DFT results

| Formula | Space group | System | experimental value | Functional | Result |
|---|---|---|---|---|---|
| Nd2Te3O12 | No. 15 | - | - | r²SCAN | cell volume per atom 13.4 A^3/atom |
| LiMg4RhF12 | P21 | - | - | r²SCAN | enthalpy of formation -3.27 eV atom⁻¹ |
| NaLi2BO3 | No. 59 | - | - | r²SCAN | enthalpy of formation -2.31 eV atom⁻¹ |
| CoW31N48 | No. 8 | neutral missing N atom, N-rich | - | r²SCAN | formation energy 1.29 eV |
| Zr4ON3 | No. 65 | - | - | r²SCAN | bulk modulus K 240 GPa |
| Y2CoIn | No. 123 | - | - | r²SCAN | ferromagnetic stabilization energy relative to the lowest competing magnetic order 4 meV per magnetic atom |
| Li3Ag2AuGa6O12 | No. 12 | (31-4) facet | - | r²SCAN | surface energy γ 1.22 J/m^2 |
| NaFe4As2 | No. 136 | - | - | r²SCAN, with faces that a learned potential relaxed and DFT didn't | formation energy of a 5 nm nanoparticle from MLIP-relaxed slabs (no DFT relaxation) 0.031 eV atom⁻¹ |
| AgBiCu15Ga8Al7Te32 | No. 1 | (011) facet | - | r²SCAN | surface energy γ 0.35 J/m^2 |
| SrLa3Al2Ir2O12 | R-3 | (10-14) surface | - | r²SCAN | surface energy γ 1.55 J/m^2 |
| RbSr2GdSn12O16 | No. 1 | - | - | HSE06 | calculated minimum direct band gap 2.30 eV |
| NaSi5As2 | C2/m | - | - | r²SCAN | calculated density 2.92 g/cm³; energy of cohesion 3.95 eV atom⁻¹ |
| ThSn2GeO8 | No. 121 | - | - | r²SCAN | magnetic moment 0.00 μB/atom |
| Ti8Ta17W7 | No. 225 | (100) facet | - | r²SCAN | surface energy γ 2.44 J/m^2 |
| calcium orthoplumbate | No. 55 | - | band gap = 2.94 eV (orthorhombic, powder) | HSE06 | calculated minimum direct band gap 3.01 eV; calculated band-gap energy (incl. SOC) 2.75 eV |
| Sr2TiGeO6 | No. 123 | - | - | r²SCAN | static dielectric constant for point-charge screening 100.3 |